Simulation summary

Compound  Space group  Functional  Cell volume per atom [A^3/atom]  measured
Zr$_3$Fe  Cmcm, orthorhombic  r2SCAN meta-GGA  19.9  volume 20.09 Å³/atom (diffraction)
NbCr2Se2S4  Cm  r²SCAN+rVV10  19.6  -
RhAsP  P2$_1$/c, monoclinic  HSE06 hybrid DFT  15.9  -
Ni$_4$PdGa$_3$  P4/mmm, tetragonal  r2SCAN meta-GGA  12.1  -
ordered Hf$_{0.2}$Zr$_{0.8}$Se$_2$  C2/m, monoclinic  HSE06+D3  25.9  -
Pd$_2$Ni$_2$GeTi  P4mm, tetragonal  r2SCAN meta-GGA  13.9  -
monoclinic AsO8SbSrZr  Cm  r2SCAN meta-GGA  15.6  -
HfTa4C2N2  C2/m  PET-OMAD-S (machine-learned potential)  11.9  -
Ir$_4$BiAs$_3$S$_4$  R3, rhombohedral  HSE06 hybrid DFT  17.0  -
Fe$_4$CoPd$_2$Cu  P4/mmm, tetragonal  DFT (PBEsol)  12.2  -
Nb$_2$PdPtGe$_2$  Pmc2$_1$, orthorhombic  DFT (PBEsol)  15.6  -
CdHg$_3$S$_2$TeSe  Amm2, orthorhombic  HSE06 hybrid DFT  29.0  -
La$_2$ScAlO$_6$  R$\bar{3}$, rhombohedral  DFT (PBEsol)  11.9  -
In$_6$TeSe$_3$S$_4$  P1, triclinic  PET-OMat-S (machine-learned potential)  25.5  -
Ga2Si2O7  P21/c  DFT (PBEsol)  11.0  -
Ti2TaGe  P4/mmm  r²SCAN+SOC  16.3  -
Cs2Tl3Br5  C2/m  r2SCAN meta-GGA  42.1  -
Pb$_2$SeO$_4$F$_2$  C2/c, monoclinic  DFT-LDA  14.3  -
WRh3Al2  P4/mmm  PET-OMat-S (machine-learned potential)  13.9  -
ordered Al$_{0.5}$Ga$_{0.5}$N  P3m1, trigonal  DFT (PBEsol)  10.9  -
Zr$_3$Nb$_3$Pt$_2$  R32, rhombohedral  PET-OMAD-S (machine-learned potential)  18.1  -
Ti$_2$NbSb  P4/mmm, tetragonal  r²SCAN+SOC  18.1  -
Fe$_3$Pd$_2$Ni$_2$  P$\bar{1}$, triclinic  EAM (force field)  12.5  -
MgAl$_2$Te$_4$  Ama2, orthorhombic  DFT (PBEsol)  31.9  -